r2SCAN meta-GGA gives L12 Ag<sub>3</sub>In (-1.5% biaxial strain parallel to (001)) (remark: doubtful: the k-mesh, or the interpolation on it, may be too coarse) a volume per atom of 18.3 Å^3/atom. Experimentally, unstrained Ag3In (Pm-3m) has a volume of 17.79 Å³/atom (diffraction).
mBJ predicts that wurtzite AlN (+3% strain applied along the [11-20] axis) has an average electron effective mass of 0.33 m0.
r2SCAN meta-GGA predicts that Cu2 Pt1 W1 in No. 123 (in the unit cell of WMo<sub>2</sub>Pt) has an in-plane ρ<sub>0</sub> × λ (⊥ c) of 6.016 10⁻¹⁶ Ω m² and a ρλ figure of merit for c-axis transport of 13.81 10⁻¹⁶ Ω m².
PET-OMAD-S (machine-learned potential) gives WNbSi4 in P4/mmm (remark: without LO-TO splitting) a top zone-centre optical mode of 396 cm⁻¹.
r2SCAN meta-GGA predicts that C2 Mo1 W1 in No. 26 (2/2 SL) has an average DOS within approximately ±0.4 eV of the Fermi level of 0.173 states/eV per atom.
DFT (PBE) gives perovskite KMgH<sub>3</sub> (-0.75% strain applied along the [111] axis) a hole eff. mass (directional harmonic avg.) of 0.695 m0.
DFT (PBEsol) gives CrB-type NbB in Cmcm a bulk resistivity at room temperature of 9.0 μΩ-cm. Experiment gives it a resistivity of 64.5 μΩ cm (CrB type, ceramic, hot-pressed).
DFT (PBEsol) gives 3C-SiC (+2% strain applied along the [110] axis) a mass per unit volume of 3.179 g/cm³, a mean nearest-neighbour distance of 1.888 Å, a minimum first-shell coordination distance d<sub>min</sub> of C of 1.888 Å, a maximum first-shell C–neighbour separation r<sub>max</sub> of 1.902 Å and an average lateral strain of -0.319 %. In experiments on unstrained SiC (β, F-43m), the density is 3.2 g/cm³ (powder).
HSE06 hybrid DFT predicts that half-Heusler ScPdSb (at 6 GPa) has a calculated energy band gap of 0.53 eV. Experimentally, ScPdSb (F-43m) at ambient pressure has a band gap of 0.23 eV.
r2SCAN meta-GGA predicts that Ag3 Cu3 Sn2 in No. 187 has an average DOS within approximately ±0.2 eV of the Fermi level of 0.253 states/eV per atom, a modulus of rigidity (Hill average) of 32.83 GPa, a Young's modulus (Voigt–Reuss–Hill average) of 88.96 GPa, an elastic modulus C<sub>11</sub> of 134.1 GPa, an elastic modulus C<sub>12</sub> of 82.67 GPa and an elastic modulus C<sub>13</sub> of 83.00 GPa.
DFT (PBEsol) predicts that Al2 In1 N4 Y1 in No. 82 has a frequency of the lowest Γ-point optical mode (negative values denote imaginary frequencies) of 162.9 cm⁻¹, an average high-frequency dielectric constant of 6.244, an isotropic average of the lattice thermal conductivity tensor at 300 K of 21.08 W m-1 K-1, a 300 K lattice thermal conductivity (LTC) transverse to the c axis of 21.65 W m-1 K-1, a κ<sub>L</sub> along the c axis at 300 K of 19.93 W m-1 K-1 and an average κ<sub>L</sub> at 300 K (isotopically pure) of 21.12 W m-1 K-1.
DFT (PBEsol) gives antifluorite Li<sub>2</sub>Te an average electron effective mass of 0.35 m0.